Crystal, Space group, Case, Functional, Remark, Result, experiment
Ru2TaSn, "Fm-3m, no. 225", -, MACE-MPA-0 (machine-learned potential), doubtful: the cell is unstable against strain in DFT, elastic constant C11 163.0 GPa; elastic constant C12 212.5 GPa; elastic constant C44 116.5 GPa, -
Cs2LiGaH4F2, "C2/m, no. 12", "+2% [001] uniaxial strain, lateral dimensions fixed", PBE+D4, -, hole mass (harmonic mean over directions) 1.032 m_e, -
Hg3ZnTe4, "Cmmm, no. 65", -, WC, doubtful: it includes the strain energy of another functional's geometry, formation energy -0.12 eV/atom, -
silicon(IV) oxide, "Ima2, no. 46", under biaxial strain of -3.6% in the (001) plane, PET-MAD-S 1.6+D3(BJ) (machine-learned potential), -, "energy relative to the unstrained cell 15.80 meV/atom; mean in-plane stress, positive in tension -3.829 GPa", -
Ag3Pt, Pm-3m, "+2.25% biaxial strain in the (001) plane, other dimensions held", DFT-PBEsol, -, "density of states within about 0.2 eV of the Fermi level 0.292 states/eV per atom; mean Fermi velocity 8.343 10⁵ m/s; energy relative to the unstrained cell 14.05 meV/atom; mean in-plane stress, positive in tension 6.200 GPa", -
Be5CdO6, Cm, on the lattice of Be5ZnO6, DFT (LDA), -, mean distance to the nearest neighbour 1.627 Å; mean distance from the Cd site to its 4 nearest neighbours 2.019 Å, -
Ta3NbWMo3, "Cmm2, no. 35", -, DFT-PBE, -, volume 16.9 Å³/atom, -
Fe5Si3, P63/mcm, +2% biaxial strain in the (0001) plane, PW91, -, magnetic moment 0.96 μB/atom, "unstrained Fe5Si3 (D8_8 (Mn5Si3 type), P63/mcm): saturation moment per atom 0.606 μB (0 K)"
body-centered cubic elemental lithium, -, -, DFT (r2SCAN), -, volume 21.0 Å³/atom, "volume 21.61 Å³/atom (293 K, diffraction)"
Ti2W5, "Fmmm, no. 69", +1% [100] uniaxial strain, PET-OMAD-S (machine-learned potential), -, "energy relative to the unstrained cell 1.006 meV/atom; uniaxial stress, positive in tension 2.062 GPa", -
HgZnS2, "Cm, no. 8", -, SevenNet-l3i5 (machine-learned potential), -, shear modulus (Hill average) 18.87 GPa; Young's modulus (Hill average) 50.93 GPa; Poisson's ratio (Hill average) 0.349; longitudinal speed of sound in a polycrystal 3.737 km/s; transverse speed of sound in a polycrystal 1.798 km/s; elastic Debye temperature 210.2 K, -
CoWP, "Pnma, no. 62", under biaxial strain of +0.5% in the (001) plane, SevenNet-l3i5 (machine-learned potential), -, volume 12.3 Å³/atom, -
HfVZr2S8, "C2/m, no. 12", -, MACE-MPA-0 (machine-learned potential), -, formation energy -1.31 eV/atom, -
SiSn, "P-3m1, no. 164", -, DFT-PBE, -, volume 27.6 Å³/atom, -
MoN, P63/mmc, -0.8% uniaxial strain along [0001], DFT (LDA), -, density of states within about 0.2 eV of the Fermi level 0.380 states/eV per atom, -
Cd2SeTe, "Pmn21, no. 31", [001]–[100] shear strain: +2.25%, DFT (r2SCAN), -, mean distance to the nearest neighbour 2.702 Å; shortest distance from Te to its first shell of neighbours 2.809 Å; longest distance from Te to its first shell of neighbours 2.835 Å, -